1. Al4ZrHf (space group No. 216): LDA density of states within about 0.4 eV of the Fermi level 0.383 states/eV per atom
2. Hg2Cd2SSe3(11-20) surface (space group No. 156), thickness t = 10.7 Å: r2SCAN ionization energy 5.80 eV
3. Al6Au2Pd (space group No. 71): SG4 (remark: doubtful: it includes the strain energy of another functional's geometry) energy of formation -0.47 eV/atom
4. La2SrP2N6 (space group No. 2), neutral N vacancy defect (site 3 of 3), relative to the pure elements, supercell of 33 atoms: PET-OMat-S+D3(BJ) (machine-learned potential) defect formation energy 2.45 eV
5. Mo2VSe2Te4 (space group P3m1): r²SCAN+rVV10 calculated gap between filled and empty levels 0.000 eV
6. MgInBr3 (space group Pnma), Te substituting for Br (1-fold site), 4.17% Te: PBE0 calculated gap between filled and empty levels 1.363 eV, net spin moment of the cell 1 μB, largest spin moment on one atom 0.308 μB
7. BiSn2In9 (space group No. 123), neutral interstitial C, relative to the pure elements, supercell of 24 atoms: PET-MAD-S 1.6 (machine-learned potential) defect formation energy 2.61 eV
8. Bi2ScAgLi2 (space group No. 8): PBEsol (remark: doubtful: the average over energy may be far from the value at the Fermi level itself, and can even change the other way) density of states within about 0.4 eV of the Fermi level 0.299 states/eV per atom
9. GaHf2C (space group No. 160), neutral Hf vacancy defect (site 2 of 2), 28 atoms per supercell: r2SCAN mean outward shift of the defect site's first shell of neighbours 0.061 Å, largest shift of a host atom 0.544 Å
10. NiMgSi (space group No. 139), neutral Si vacancy defect, 30 atoms per supercell: HISS density of states within about 0.4 eV of the Fermi level 0.286 states/eV per atom
11. C15 Co2Ti (space group No. 227), substitutional Nb impurity at the Co site, 1 of 16 replaced: optB86b-vdW density of states within about 0.4 eV of the Fermi level 1.404 states/eV per atom
12. MgScGa (space group P63/mmc): PBEsol volume 18.8 Å³/atom
13. Hg3Zn3Cd2S2Te6 (space group No. 5): HSE06 (remark: doubtful: it includes the strain energy of another functional's geometry) energy of mixing from CdHg3STe3 and CdZn3STe3 in the Pmm2 structure 0.341 meV/atom
14. Sr3BaSi8 (space group No. 164): r2SCAN energy of formation -0.42 eV/atom
15. Cu3Au2Pt (space group No. 12): HSE06 density of states within about 0.4 eV of the Fermi level 0.214 states/eV per atom
16. BeAg2SiSe4 (space group I-4): r²SCANh calculated widest gap near the Fermi level 2.561 eV, calculated gap between filled and empty levels 2.561 eV
17. BaSn2Ge2 (space group I4/mmm), neutral Ge-on-Sn antisite, 25-atom cell: HSE12 density of states within about 0.4 eV of the Fermi level 0.314 states/eV per atom
18. Cs2SeCl6(110) surface (space group No. 225), thickness t = 3.6 Å: HSE12s electron affinity 3.28 eV
19. Ca2RhIn3 (space group P63/mmc), (10-10) surface, 15.3 Å film: PBEsol work function 3.24 eV
20. ThCr2Si2-type Co2LaP2 (space group No. 139): PBEsol net moment 0.17 μB/atom; vs measured: saturation moment per atom 0.16 μB
21. Ga2RhSc3(110) surface (space group No. 123), thickness t = 7.0 Å: optB88-vdW density of states within about 0.2 eV of the Fermi level 1.008 states/eV per atom
22. AlTi3 (space group No. 139): r2SCAN density of states within about 0.2 eV of the Fermi level 0.949 states/eV per atom, mean Fermi velocity 2.264 10⁵ m/s
23. Ge3Si (space group P3m1), B substituting for Si (site 1 of 4), 1 in 12: HSE06 (remark: doubtful: it includes the strain energy of another functional's geometry) substitution energy 1.40 eV
24. In8PtPd3Zr4 (space group No. 139): PET-OMat-S (machine-learned potential) bulk modulus 103 GPa
25. CuPd2As (space group No. 225), neutral Cu antisite on the As site, 32 atoms per supercell: PBEsol+DMFT largest lasting moment of a d shell in the paramagnet 0.019 μB, largest instantaneous moment of a d shell 0.711 μB
26. InY8Se4(101) surface (space group No. 87), thickness t = 11.3 Å: HSE06 (remark: doubtful: it includes the strain energy of another functional's geometry) surface energy 1.04 J/m2
27. Ge3Si2 (space group No. 119), substitutional Al impurity at the Si site (site 1 of 2), 1 of 20 replaced: MACE-MPA-0 (machine-learned potential) substitution energy 0.15 eV
28. Sr2MgIr4Sn3 (space group P-4m2): PBEsol elastic constant C33 168.6 GPa, elastic constant C44 35.72 GPa, Poisson's ratio (Hill average) 0.354
29. Zr2VCu3 (space group R-3m): r2SCAN density of states within about 0.4 eV of the Fermi level 0.972 states/eV per atom, spin polarisation near the Fermi level -7.02 %, shear modulus (Hill average) 44.26 GPa, Young's modulus (Hill average) 117.7 GPa, elastic constant C11 167.2 GPa, elastic constant C12 104.5 GPa
30. VMgO2 (space group No. 141), substitutional Zr impurity at the vanadium site, 1 of 8 replaced: PBEsol+SOC net spin moment of the cell 0.973 μB, largest spin moment on one atom 2.327 μB, largest orbital moment on one atom, in size 0.034 μB
31. VCa3N3 (space group No. 63): HSE06 lattice constant a 8.480 Å, lattice constant b 10.32 Å, lattice constant c 5.050 Å; vs measured: a = 8.536, b = 10.377, c = 5.064 Å (diffraction, on the paper's own axes)
32. TaMoCN (space group P-3m1): BLYP density of states within about 0.4 eV of the Fermi level 0.308 states/eV per atom